Computed values

compound	space group	case	theory	remark	result	experiment
In2MnSn2S6	C2/m, #12	-	GGA-PBEsol	-	magnetic moment 0.43 μB/atom	-
Ti3Au2In	P4/mmm, #123	P = 4 GPa	GGA-PBEsol	-	volume 16.6 Å³/atom	-
CoCu2	P-3m1, #164	under biaxial strain of +3% in the (0001) plane	LDA	-	orbital moment of the most magnetic element 0.090 μB	-
Sn3S4Se2	-	2D sheet	GGA-PBEsol	-	hole mass (harmonic mean over directions) 0.398 m_e	-
Hf2SnSSe5	P3m1, #156	+2% (0001) biaxial strain, out-of-plane dimension fixed	r²SCAN0	-	calculated band gap 2.10 eV	-
In2Al5P3As4	R3m, #160	P = 4 GPa	GGA-PBEsol	-	hole mass (harmonic mean over directions) 0.258 m_e	-
CoV3Ge2	P3m1	-	GGA-PBEsol	-	density 7.804 g/cm³; mean distance to the nearest neighbour 2.457 Å; lattice constant a 4.178 Å; lattice constant c 10.05 Å; mean distance from the V site to its first shell of neighbours 2.669 Å	-
Fe3Co4Si	I4/mmm, #139	-	GGA-PBEsol	-	volume 10.8 Å³/atom	-
MgZrPdAg	F-43m, #216	-	GGA-PBEsol	-	lowest optical phonon at the zone centre (negative if imaginary) 82.28 cm⁻¹	-
AlAsO4 (aluminium arsenate)	Cmcm, #63	-	SevenNet-l3i5 (machine-learned potential)	-	bulk modulus 96 GPa	AlAsO4 (low-quartz type, P3121): bulk modulus = 36 GPa (single crystal, single-crystal X-ray diffraction in diamond-anvil cell)
Sc2ZrNiCu2Ga3	Ima2, #46	-	SevenNet-0 (machine-learned potential)	-	transverse speed of sound in a polycrystal 1.676 km/s; elastic Debye temperature 223.3 K	-
Ta4ReS10	Cm, #8	-	GGA-PBEsol	-	calculated band gap 0.00 eV	-
In2AlAsN4	Pm, #6	-	GGA-PBEsol	-	volume 13.8 Å³/atom	-
SrRu2O6	P-31m	-0.75% biaxial strain in the (11-20) plane	r²SCAN	-	lattice constant a 5.246 Å; lattice constant c 5.078 Å; density 5.255 g/cm³; mean distance to the nearest neighbour 1.995 Å; shortest distance from Ru to its first shell of neighbours 1.928 Å; longest distance from Ru to its first shell of neighbours 1.935 Å	unstrained SrRu2O6 (P-31m): a = 5.206, c = 5.235 Å (295 K, powder diffraction)
Sr2Pt3AuGa4	P-4m2, #115	under biaxial strain of +1% in the (001) plane	r²SCAN	-	density of states within about 0.2 eV of the Fermi level 0.459 states/eV per atom; energy relative to the unstrained cell 0.694 meV/atom; mean in-plane stress, positive in tension 0.546 GPa	-
BeIn2SiN4	I-42m	-	PET-OMat-S (machine-learned potential)	without LO-TO splitting	highest zone-center phonon 717 cm-1	-
MoFe2Ni5	I4/mmm	-	r²SCAN	doubtful	density of states within about 0.2 eV of the Fermi level 0.809 states/eV per atom; spin polarisation near the Fermi level -34.96 %; shear modulus (Hill average) 87.34 GPa; Young's modulus (Hill average) 230.2 GPa; elastic constant C11 363.0 GPa; elastic constant C12 90.57 GPa	-
Zr4Ta4TeSe3	I4mm	-	rVV10	without LO-TO splitting	highest zone-center phonon 247 cm-1	-
Mg2MnSe3	Imm2, #44	P = 1 GPa	HSE06	-	magnetic moment 0.83 μB/atom	-
IrMgIn3	Pm-3m	on the lattice of CoMgIn3	GGA-PBEsol	-	calculated band gap 0.00 eV	-
Ba3SrIr2O9	P-3m1, #164	-	HSE06	-	magnetic moment 0.27 μB/atom	-
AgInZnSiTe4	I-4	-	GGA-PBEsol	-	lowest optical phonon at the zone centre (negative if imaginary) 23.55 cm⁻¹	-
La5As4Bi	I4/mmm, #139	uniaxial ε_[110] = -3%, ε_⊥ = 0	r²SCAN	-	density of states within about 0.2 eV of the Fermi level 0.058 states/eV per atom; energy relative to the unstrained cell 14.73 meV/atom; uniaxial stress, positive in tension -5.354 GPa	-
InGa2TeSe2	P3m1, #156	-	rev-vdW-DF2	-	volume 28.4 Å³/atom	-
Mn4Co3Ni	P4/mmm	-	r²SCAN	-	magnetic moment 2.14 μB/atom	-
Se (selenium)	C2221, #20	-2% axial strain in the [010] direction	rev-vdW-DF2	-	volume 28.3 Å³/atom	unstrained Se (P21/c): volume = 30.28 Å³/atom (diffraction)
TiMoNiCo5	Pmm2, #25	-	PET-OMat-S (machine-learned potential)	-	formation energy -0.12 eV/atom	-
MgPb3S2Se2	R-3m	-	SevenNet-l3i5 (machine-learned potential)	-	volume 26.1 Å³/atom	-
IrTl2BiO8	Cmmm, #65	-	TM	doubtful: it includes the strain energy of another functional's geometry	formation energy -0.78 eV/atom	-
PbAt2	R-3m, #166	-	r²SCAN+rVV10	-	calculated smallest direct gap 1.853 eV	-
RuPd3Ir2Si3	Ima2, #46	-	r²SCAN	-	volume 14.1 Å³/atom	-
Nb3Ta2W3	Immm, #71	-	GGA-PBEsol	-	volume 16.8 Å³/atom	-